Calculated properties

Ba2SrMn2O8 (R-3m) was studied in hybrid DFT (HSE06), where its enthalpy of formation equals -2.19 eV per atom.
Within DFT (LDA), rhombohedral SnMgTe2 (#166) (2 GPa) is found to have a D(E) averaged from about 0.2 eV below to about 0.2 eV above EF of 0.033 states/eV per atom.
chalcopyrite InAuTe2 was studied in DFT-PBEsol, where its modulus of rigidity (Hill average) equals 16.10 GPa, its isotropic Young's modulus in the Voigt–Reuss–Hill (VRH) scheme equals 43.65 GPa, its elastic stiffness constant C11 equals 63.02 GPa, its elastic stiffness constant C12 equals 44.04 GPa, its elastic stiffness constant C13 equals 44.12 GPa and its elastic stiffness constant C33 equals 62.90 GPa.
TaNbCr4C4N2 (Imm2) was studied in MACE-MPA-0 (machine-learned potential), where its mean atomic volume equals 9.2 Å^3/atom.
Within AM05, TaW3Mo4 (Pmmm) is found to have a D(E) averaged from about 0.2 eV below to about 0.2 eV above EF of 0.525 states/eV per atom.
orthorhombic Pb4SSe2Te (#25) was studied in mBJ, where its reciprocal of the direction-averaged inverse hole effective mass equals 0.194 mₑ.
Within hybrid DFT (HSE06), spinel In2CdO4 (#227) is found to have a calculated band gap of 2.54 eV.
orthorhombic PbCsCl3 (#63) was studied in DFT (r2SCAN), where its mean atomic volume equals 34.2 Å^3/atom. Measurements on PbCsCl3 (Pm-3m) find a volume of 35.22 Å³/atom (diffraction).